First-principles data

| compound | symmetry | system | method | result | expt. |
|---|---|---|---|---|---|
| VAl | #63 | - | HSEsol | density of states within about 0.2 eV of the Fermi level 0.318 states/eV per atom; mean Fermi velocity 4.606 10⁵ m/s | - |
| ScZn₂ | #191 | biaxially strained by -1% in the (0001) plane | DFT-LDA | density of states within about 0.2 eV of the Fermi level 0.714 states/eV per atom; mean Fermi velocity 4.566 10⁵ m/s; energy relative to the unstrained cell 2.261 meV/atom; mean in-plane stress, positive in tension -2.584 GPa | - |
| CuPbBi | F-43m | at 3 GPa | DFT (r2SCAN) | density of states within about 0.2 eV of the Fermi level 0.265 states/eV per atom; mean Fermi velocity 5.573 10⁵ m/s | - |
| Ge3C | R-3m | on the lattice of Si3C | DFT (r2SCAN) | density of states within about 0.2 eV of the Fermi level 0.148 states/eV per atom | - |
| IrCo₄ | #166 | - | PBEsol+SOC | density of states within about 0.2 eV of the Fermi level 1.329 states/eV per atom; largest spin moment on one atom 1.724 μB; largest orbital moment on one atom, in size 0.088 μB | - |
| TiZn₂Sn | #123 | - | hybrid DFT (HSE06) | density of states within about 0.2 eV of the Fermi level 0.247 states/eV per atom; mean Fermi velocity 7.495 10⁵ m/s; shear modulus (Hill average) 62.39 GPa; Young's modulus (Hill average) 155.4 GPa; elastic constant C11 194.3 GPa; elastic constant C12 69.62 GPa | - |
| Pt₂B | #194 | shear strain of +1.12% between the [0001] and [112̄0] directions | hybrid DFT (HSE06) | density of states within about 0.2 eV of the Fermi level 0.488 states/eV per atom; energy relative to the unstrained cell -0.072 meV/atom; shear stress -0.087 GPa | - |
| Co₂Si | #225 | biaxially strained by -2% in the (001) plane | hybrid DFT (HSE06) | density of states within about 0.2 eV of the Fermi level 0.191 states/eV per atom; spin polarisation near the Fermi level 32.81 %; largest spin moment on one atom 1.371 μB | - |
| HfTiVSi₆ | #8 | - | vdW-DF | density of states within about 0.2 eV of the Fermi level 0.578 states/eV per atom | - |
| HfAl₅ | #65 | - | hybrid DFT (HSE06) | density of states within about 0.2 eV of the Fermi level 0.430 states/eV per atom | - |
| Ti₄MoPd | #123 | - | DFT (PBEsol) | density of states within about 0.2 eV of the Fermi level 1.235 states/eV per atom; Drude plasma energy (mean over directions) 4.132 eV; Drude plasma energy (in the basal plane) 4.649 eV; Drude plasma energy (along c) 2.827 eV; resistivity times mean free path, ρλ (mean over directions) 9.175 10⁻¹⁶ Ω m²; resistivity times mean free path, ρλ (in the basal plane) 7.261 10⁻¹⁶ Ω m² | - |
| NbVN2 | Imm2 | +2.4% uniaxial strain along [001] | vdW-DF-cx | density of states within about 0.2 eV of the Fermi level 0.154 states/eV per atom; mean Fermi velocity 2.696 10⁵ m/s | - |
| CaLa₂Ir | #166 | - | DFT (PBEsol) | density of states within about 0.2 eV of the Fermi level 1.046 states/eV per atom; mean Fermi velocity 2.967 10⁵ m/s; shear modulus (Hill average) 11.00 GPa; Young's modulus (Hill average) 28.49 GPa; elastic constant C11 54.03 GPa; elastic constant C12 20.05 GPa | - |
| NiSi | Pmmn | - | DFT (r2SCAN) | density of states within about 0.2 eV of the Fermi level 0.256 states/eV per atom; mean Fermi velocity 6.130 10⁵ m/s | - |
| fct FePt | - | at the lattice parameters of RuPt | hybrid DFT (HSE06) | density of states within about 0.2 eV of the Fermi level 0.420 states/eV per atom; spin polarisation near the Fermi level -44.48 %; largest spin moment on one atom 3.503 μB | FePt (P4/mmm): ordered moment = 2.8 μB (for Fe, by neutron diffraction, on a bulk sample) |
| Ir₂CuAl₄ | #166 | - | HSEsol | density of states within about 0.2 eV of the Fermi level 0.167 states/eV per atom | - |
| Ti₆Si₂P | #189 | at the lattice parameters of Ti₆Ga₂P | DFT (r2SCAN) | density of states within about 0.2 eV of the Fermi level 0.453 states/eV per atom | - |
| CaLa₂Zn₃ | #123 | - | hybrid DFT (HSE06) | density of states within about 0.2 eV of the Fermi level 0.581 states/eV per atom | - |
| MgSc₂Zr | #123 | - | r2SCAN+SOC | density of states within about 0.2 eV of the Fermi level 1.009 states/eV per atom; mean Fermi velocity 2.451 10⁵ m/s | - |
| Nb₃In | #65 | - | hybrid DFT (HSE06) | density of states within about 0.2 eV of the Fermi level 0.713 states/eV per atom | - |
| Ba₃PtAu₂As₃ | #155 | - | DFT (PBEsol) | density of states within about 0.2 eV of the Fermi level 0.205 states/eV per atom | - |
| FeRhCoSi | F-43m | +2% uniaxial strain along [001], other dimensions held | r2SCAN+rVV10 | density of states within about 0.2 eV of the Fermi level 0.611 states/eV per atom; mean Fermi velocity 3.706 10⁵ m/s; spin polarisation near the Fermi level -48.78 %; largest spin moment on one atom 3.276 μB; energy relative to the unstrained cell 3.942 meV/atom; uniaxial stress, positive in tension 5.245 GPa | - |
| NbVB₈ | #12 | at 12 GPa | mTASK | density of states within about 0.2 eV of the Fermi level 0.264 states/eV per atom | - |
| PtNiGeSi | #25 | at 2.5 GPa | DFT-LDA | density of states within about 0.2 eV of the Fermi level 0.233 states/eV per atom; mean Fermi velocity 6.466 10⁵ m/s | - |
| SiGe2 | Pnnm | - | HSE12s | density of states within about 0.2 eV of the Fermi level 0.261 states/eV per atom | - |
| YMn₂Cu | #160 | at the lattice parameters of YMn₂Zn | BEEF-vdW | density of states within about 0.2 eV of the Fermi level 0.627 states/eV per atom; mean Fermi velocity 1.670 10⁵ m/s; largest spin moment on one atom 0.000 μB | - |
| CoNi₂ | #139 | biaxially strained by -0.5% in the (001) plane | optB88-vdW | density of states within about 0.2 eV of the Fermi level 1.028 states/eV per atom; mean Fermi velocity 3.297 10⁵ m/s; spin polarisation near the Fermi level -70.34 %; largest spin moment on one atom 1.689 μB; energy relative to the unstrained cell 0.494 meV/atom; mean in-plane stress, positive in tension -1.485 GPa | - |
| Ra₂LaMoO₆ | #225 | - | SCAN+rVV10 | density of states within about 0.2 eV of the Fermi level 0.401 states/eV per atom | - |
| BaCaPd | #11 | - | DFT-LDA | density of states within about 0.2 eV of the Fermi level 0.482 states/eV per atom | - |
| BaPdZn₂ | #166 | - | WC | density of states within about 0.2 eV of the Fermi level 0.630 states/eV per atom; mean Fermi velocity 4.775 10⁵ m/s | - |
| CuSiP₂ | #122 | at the lattice parameters of CuGeP₂ | PBEsol+SOC | density of states within about 0.2 eV of the Fermi level 0.565 states/eV per atom | - |
| CoCuAl₂ | #123 | - | PBEsol+SOC | density of states within about 0.2 eV of the Fermi level 0.524 states/eV per atom | - |